crystal  symmetry  system  theory  remark  result  lab value
beta-silicon nitride  P63/m, No. 176  +2% biaxial strain in the (10-10) plane  GFN1-xTB (tight binding)  -  reciprocal of the direction-averaged inverse hole effective mass 1.656 m_e; E(ε) − E(0) 9.508 meV atom⁻¹; mean in-plane stress (negative in compression) 6.599 GPa  -
ScInSi2O7  C2, No. 5  -  PBEsol  -  a-axis length 6.570 angstrom; unit-cell parameter b 8.582 angstrom; unit-cell parameter c 4.717 angstrom; D_calc 4.197 g/cm³; mean nearest-neighbour distance 1.720 angstrom; conventional unit cell angle β 102.7 degrees  -
ordered Sn0.0625Ge0.3125Si0.625  P1, No. 1  -  HSE06@PBE  -  computed smallest valence-to-conduction band gap at the same k-point 1.092 eV  -
Mg2CdSn5O8  Pm, No. 6  at 4 GPa  HSEsol  -  computed band-gap energy 0.3 eV  -
ordered Ta0.5Nb0.5C  P-6m2, No. 187  -  PBE  -  electronic DOS in a window of about ±0.2 eV centered on the Fermi energy 0.390 states/eV per atom; ⟨v_F⟩ 4.466 10⁵ m/s  -
ordered Ba0.5Sr0.5ZrO3  P4/mmm, No. 123  -  rigid-ion Morse (force field)  -  relative energy E_rel (reference: I-42m structure) -0.76 meV atom⁻¹  -
LaCuOS (lanthanum copper oxysulfide)  P4/nmm, No. 129  -  PET-OMAD-S+D3(BJ) (machine-learned potential)  doubtful: it relaxed to a cell whose proportions differ from the given one's by over 8%  volume per atom 16 Å3/atom  volume = 17.00 Å³/atom (diffraction)
ordered Mg0.5Zn0.5O  P3m1, No. 156  -  HSE06  -  computed smallest valence-to-conduction band gap at the same k-point 3.611 eV  Mg0.5Zn0.5O (alloy, P63mc): band gap = 4.5 eV (film)
MoSeTe  -  sheet, +3% biaxial strain in its plane  Stillinger-Weber (force field)  without LO-TO splitting  highest phonon wavenumber at q = 0 (without LO–TO splitting) 380 1/cm  -
ErNiGe2  Immm, No. 71  -  PBE  -  enthalpy of formation -0.7 eV/atom  -
Ir2PtNiSi4  Pm, No. 6  -  PET-OMat-S (machine-learned potential)  -  enthalpy of formation -0.6 eV/atom  -
ordered PbSe0.5Te0.5  P2/m, No. 10  P2/m order  PBE  -  enthalpy of formation -0.5 eV/atom  -
T′-La2PdO4  I4/mmm  -  PBEsol  -  D_calc 7.320 g/cm³; mean nearest-neighbour distance 2.221 angstrom; a-axis length 4.042 angstrom; unit-cell parameter c 12.45 angstrom; avg. NN distance at the Pd site (4 neighbors) 2.021 angstrom  density = 7.177 g/cm³ (powder, X-ray), a = 4.055, c = 12.62 Å (powder)
WPF  P-6m2, No. 187  -  PBE+D3(BJ)  -  a-axis length 2.814 angstrom; unit-cell parameter c 12.87 angstrom; D_calc 8.798 g/cm³; mean nearest-neighbour distance 2.414 angstrom; distance from phosphorus to the closest atom in its first coordination shell 2.523 angstrom; maximum distance from P to its first-shell neighbors 2.814 angstrom  -
Rb3Cl2Br  P-6m2, No. 187  +1.2% uniaxial strain along [0001]  MACE-MPA-0 (machine-learned potential)  -  volume per atom 39 Å3/atom  -
Sb4S3Te3  R3m  -  PBE+D3(BJ)  -  enthalpy of formation -0.2 eV/atom  -